First-principles data

compound & symmetry & system & functional & remark & magnetic moment [μB per atom] & measured \\
\hline
cubic SrVO$_{3}$ & Pm$\bar{3}$m & - & DFT (PBEsol) & doubtful: the k-mesh, or the interpolation on it, may be too coarse & 0.07 & - \\
MnAu4In3 & I4/mmm & - & DFT (r2SCAN) & - & 0.52 & - \\
MnPt4Cd3 & Pmmm & on the lattice of MnPt4Zn3 & hybrid DFT (HSE06) & - & 0.60 & - \\
IrCo$_{5}$Ag$_{2}$ & Amm2 & +1% uniaxial strain along [001] & hybrid DFT (HSE06) & doubtful: the run may have ended in a false, metastable or unconverged electronic or spin state & 1.43 & - \\
LaCoPtSi$_{2}$ & P4/nmm & - & DFT (r2SCAN) & - & 0.13 & - \\
Mn$_{2}$IrRu$_{2}$PtAl$_{2}$ & P$\bar{4}$m2 & - & DFT (PBEsol) & - & 0.88 & - \\
MnCo$_{3}$ & R$\bar{3}$m & - & DFT (r2SCAN) & - & 2.24 & Co0.75Mn0.25 (alloy, Fm-3m): saturation moment per atom 0.5 μB (magnetisation) \\
AcFeO6Cl & P312 & - & HSE12 & - & 0.22 & - \\
Y2Co4Si3P & P4mm & +2% uniaxial strain along [110] & DFT (r2SCAN) & - & 0.18 & - \\
NiTiO3 & R3 & - & DFT (r2SCAN) & doubtful: two programs disagree under PBEsol & 0.40 & NiTiO3 (R-3): saturation moment per atom 0.446 μB (in a saturating field, 1.5 K, pulsed-field magnetisation) \\
CrAl$_{3}$ & I4/mmm & -2% uniaxial strain along [001] & DFT (PBEsol) & not the ground state & 0.51 & - \\
beta-oxygen & - & +2% biaxial strain in the (0001) plane, other dimensions held & DFT (r2SCAN) & - & 1.00 & - \\